When rhombohedral NbSn2S3Se3 [R3] (at a pressure of 4 GPa) is calculated with DFT (LDA) (remark: doubtful: the average over energy may be far from the value at the Fermi level itself, and can even change the other way), the near-Fermi-level density of states (DOS, window half-width ≈ 0.2 eV) is 0.239 states/eV per atom.
We ran HSE06+D3 on rhombohedral C3H12AlN [R3m] and found that its theoretical lowest direct bandgap is 6.819 eV.
When Pb3Zn2Se2Te3 [Immm] is calculated with DFT-HSE06, the theoretical lowest direct bandgap is 1.134 eV.
We ran DFT-r2SCAN on Ni3Sn4 [C2/m] (-1.2% uniaxial strain along [100]) and found that its lattice parameter a is 12.04 Å, its lattice constant b is 4.075 Å, its c lattice constant is 5.216 Å, its calculated density is 8.757 g/cm³, its average distance from each atom to its closest neighbor is 2.583 Å and its shortest Sn nearest-neighbour distance is 2.520 Å. In the lab, Ni3Sn4 (C2/m) shows a = 12.214, b = 4.06, c = 5.219 Å (diffraction, on the paper's own axes). In the lab, unstrained Ni3Sn4 (C2/m) shows a density of 8.65 g/cm³ (298 K).
We ran DFT-HSE06 on trigonal ordered Hg0.25Zn0.75S0.875Se0.125 [P3m1] and found that its average electron effective mass is 0.17 m₀.
We ran DD-r²SCANH on triclinic C11H17NO3 [P1] (-0.75% uniaxial deformation along [001]) and found that its theoretical lowest direct bandgap is 7.777 eV.
We ran rVV10 on V5Se2 [I4/mmm] (remark: without LO-TO splitting) and found that its highest optical phonon frequency at Γ is 311 cm^-1.
When orthorhombic MnFePtCo [Imm2] (-3.6% uniaxial deformation along [100]) is calculated with HSE12s (remark: doubtful: it relaxed to a cell whose proportions differ from the given one's by over 8%), the theoretical band gap is 0.00 eV.
When orthorhombic LaNi2AsN [Cmcm] (sheared by +4.5% between the [001] and [010] axes) is calculated with PET-OMat-S (machine-learned potential), the ΔE vs. the undeformed cell is 6.023 meV/atom and the shear stress τ is 2.947 GPa.
When CsIn4I5 [R-3m] is calculated with vdW-DF3-opt2 (remark: doubtful: it includes the strain energy of another functional's geometry), the enthalpy of formation is -0.92 eV per atom.
When trigonal Cu4Ag3Sn3 [P3m1] (biaxial ε_∥ = -1.5%, (0001) plane) is calculated with DFT-r2SCAN, the strain component in the direction normal to (0001) is 1.774 %.
When orthorhombic Ce2GaAl4Si [Amm2] is calculated with optB86b-vdW, the mean atomic volume is 19.7 A^3/atom.
When cubic LiPd2 [Fd-3m] is calculated with DFT-PBEsol, the enthalpy of formation is -0.18 eV per atom.
When monoclinic Ga4PAsBiSb [Pm] is calculated with DFT-r2SCAN, the average distance from the Ga site to its first coordination shell is 2.550 Å.
When monoclinic C14H4S12 [P21] is calculated with HSE06+D3 (remark: doubtful), the average electron effective mass is 2.97 m₀.
When CaRh3Ge2 [P6/mmm] is calculated with r²SCAN+SOC (remark: doubtful), the near-Fermi-level density of states (DOS, window half-width ≈ 0.2 eV) is 0.302 states/eV per atom.
We ran DFT-r2SCAN on MnRh5Cu2 [I4/mmm] (+1.6% biaxial strain in the (100) plane) and found that its magnetic moment per atom is 0.33 Bohr magnetons per atom.
When monoclinic ScInGaAlAs4 [Pm] (at a pressure of 1 GPa) is calculated with DFT-r2SCAN, the lattice parameter a is 7.258 Å, the lattice constant b is 4.115 Å, the c lattice constant is 7.262 Å, the calculated density is 4.578 g/cm³, the average distance from each atom to its closest neighbor is 2.500 Å and the shortest Ga nearest-neighbour distance is 2.458 Å.
When tetragonal Ni12MgSi3 [P4/mmm] is calculated with optB86b-vdW (remark: doubtful: it includes the strain energy of another functional's geometry), the enthalpy of formation is -0.36 eV per atom.
We ran PET-OMat-S (machine-learned potential) on trigonal ordered YPt2In0.5Ga0.5 [P-3m1] and found that its G_Hill is 41.26 GPa, its Young's modulus (Voigt–Reuss–Hill average) is 111.1 GPa, its C11 is 185.9 GPa, its C12 is 115.6 GPa, its C13 is 78.45 GPa and its C33 is 174.6 GPa.
When trigonal ordered Hf0.5Ti1.5Sn [P3m1] is calculated with DFT-r2SCAN, the theoretical band gap is 0.00 eV.
When orthorhombic ZrPt6Ag [Cmmm] (Cmmm configuration) is calculated with EAM (force field), the mean atomic volume is 16.1 A^3/atom.
We ran BEEF-vdW on tetragonal AuCu2Ag [I-4m2] and found that its near-Fermi-level density of states (DOS, window half-width ≈ 0.2 eV) is 0.286 states/eV per atom and its Fermi-surface average of v_F is 11.48 10⁵ m/s.
We ran HISS on cubic Nb [Fd-3m] and found that its bulk elastic modulus is 195 GPa. As measured, Nb (bcc, Im-3m) has a bulk modulus of 171.8 GPa (298 K, derived from single-crystal elastic constants).
When Cr2Pd3Pt5 [Pm] (spins ferromagnetic) is calculated with vdW-DF2, the near-Fermi-level density of states (DOS, window half-width ≈ 0.2 eV) is 1.323 states/eV per atom, the spin polarization near E_F is 46.81 % and the maximum local spin moment is 2.939 μB.
When monoclinic C16H6F4N2O2 [P21/c] (at a pressure of 6 GPa) is calculated with rVV10 (remark: doubtful), the hole effective mass m_h* harmonically averaged over directions is 2.379 m₀.
When orthorhombic CdZn2STe2 [C222] (biaxial ε_∥ = +2%, (001) plane) is calculated with DFT-HSE06, the theoretical lowest direct bandgap is 0.840 eV, the ΔE vs. the undeformed cell is 5.067 meV/atom and the mean in-plane normal stress in the tension-positive convention is 1.591 GPa.
We ran LDA+U on Cu2GaAlTe2Se2 [C2] and found that its hole effective mass m_h* harmonically averaged over directions is 0.196 m₀.
When trigonal Rh3Zn2Sb [P-3m1] (-0.8% uniaxial deformation along [11-20]) is calculated with PET-MAD-S 1.6 (machine-learned potential), the mean atomic volume is 14.4 A^3/atom.
We ran DFT (LDA) on monoclinic VPt2Se3Te3 [Cm] and found that its near-Fermi-level density of states (DOS, window half-width ≈ 0.2 eV) is 0.573 states/eV per atom, its spin polarization near E_F is 62.29 % and its maximum local spin moment is 1.732 μB.
When trigonal Zr2TiSe3Te3 [P3m1] is calculated with r²SCAN+rVV10, the lattice parameter a is 3.818 Å, the c lattice constant is 19.43 Å, the calculated density is 5.757 g/cm³ and the average distance from each atom to its closest neighbor is 2.743 Å.
We ran DFT-HSE06 on rhombohedral Zr2AuGa3 [R-3m] and found that its theoretical band gap is 0.00 eV.